Q: What does r2SCAN meta-GGA give for a neutral Al-site vacancy (VAl) in Zr$_{2}$AlN MAX phase (Al-rich)?
A: The formation energy is 3.09 eV.

Task: estimate the r2SCAN+rVV10 result for Th3RuI3 [P21/m].
Answer: formation energy -0.97 eV per atom

Task: estimate the r2SCAN meta-GGA result for monoclinic Ca$_{4}$Ti$_{4}$O$_{11}$ [#6] (remark: with most of the surface rearranged).
Answer: mean surface energy of the equilibrium shape 1.15 J/m², share of the equilibrium shape on its main form of face 22 %, flatness of the equilibrium shape 1.089, elongation of the equilibrium shape 1.05, sphericity of the equilibrium shape 0.95 and formation energy of a 5 nm particle -3.194 eV per atom

Q: What does r2SCAN meta-GGA give for tetragonal Ba$_{2}$ThS$_{6}$ [#137]?
A: The volume is 27.4 Å³ per atom.
Experiment gives it a volume of 26.68 Å³/atom (100 K, diffraction).

Task: estimate the r2SCAN meta-GGA result for wittichenite BiCu$_{3}$S$_{3}$.
Answer: magnetic moment 0.00 μB per atom

Q: What does a hydrogen-like model (on r2SCAN+rVV10's band mass) give for a H interstitial defect (H$_{i}$) in tetragonal Cd$_{2}$SnGeAs$_{4}$ [#82] (remark: a hydrogen-like estimate)?
A: The defect's deepest level, from the nearer band edge is 0.00 eV and the defect's donor level, below the conduction-band bottom is 0.00 eV.

Q: What does r2SCAN meta-GGA give for orthorhombic Ba$_{2}$Pt$_{3}$Ga$_{5}$ [#72]?
A: The bulk modulus is 78 GPa.

Task: estimate the RPBE result for the (01-12) face of rhombohedral Ta$_{5}$Ga$_{2}$C$_{3}$ [#166].
Answer: adsorption energy of H by RPBE -0.118 eV

Q: What does HSEsol give for tetragonal Rb$_{8}$Na$_{16}$NbSb$_{7}$Se$_{32}$ [#121]?
A: The computed band gap with spin-orbit coupling is 2.53 eV, the density is 3.75 g/cm³ and the energy above competing phases is 3 meV/atom.

Q: What does the study of adsorption in HSE06+D4 (starting from r2SCAN's structures) give for the (101) face of orthorhombic TbIrGa$_{3}$ [#62]?
A: The adsorption energy of H by HSE06+D4 is -0.56 eV, the adsorption energy of S by HSE06+D4 is -2.679 eV and the adsorption energy of H less that of S by HSE06+D4 is 2.11 eV.

Q: What does r2SCAN+rVV10 give for Rb2Zn3SiAs4 [C222]?
A: The formation energy is -0.45 eV per atom.

Q: What does r2SCAN+rVV10 give for the (30-2) face of monoclinic Li$_{2}$B$_{2}$Se$_{5}$ [#15]?
A: The surface energy is 0.46 J/m².